{"formula": "ZnSe", "sg": "I-4m2", "case": "on the lattice of MnSe", "xc": "DFT (PBE)", "mean distance to the nearest neighbour [Å]": 2.514, "mean distance from the Zn site to its 4 nearest neighbours [Å]": 2.514}
{"formula": "InGa3Al2P2As4", "sg": "P1", "case": "P1 order with 43% unlike pairs", "xc": "DFT (PBE)", "theoretical band gap [eV]": 0.99}
{"formula": "BaMn4O9", "sg": "Pmmn", "xc": "PBE+U", "volume [Å³ per atom]": 11.9}
{"formula": "SrFe2HfO6", "sg": "R3", "case": "+2% biaxial strain in the (0001) plane", "xc": "optB88-vdW", "net magnetic moment [μB per atom]": 0.00}
{"formula": "SnPb5C4Ge2", "sg": "P3m1", "case": "at 2 GPa", "xc": "DFT-LDA", "theoretical band gap [eV]": 0.00}
{"formula": "rhombohedral chromium germanium telluride", "sg": "R-3, No. 148", "case": "in the unit cell of CrSiTe3", "xc": "r2SCANh", "largest spin moment on one atom [μB]": 3.376, "expt.": "unstrained CrGeTe3 (layered van der Waals crystal, ferromagnetic, R-3): ordered moment 3 μB (single crystal, for Cr, 10 K, magnetization)"}
{"formula": "tetragonal Zr3HfO8", "sg": "P-4m2, No. 115", "case": "(001) plane strained biaxially by -2.4%, remaining dimensions unchanged", "xc": "HSE06 hybrid DFT", "theoretical band gap [eV]": 5.91}
{"formula": "monoclinic Rb5Cs3O4", "sg": "Cm, No. 8", "case": "Cm ordering, 42% unlike pairs", "xc": "RPBE", "formation energy [eV per atom]": -1.03}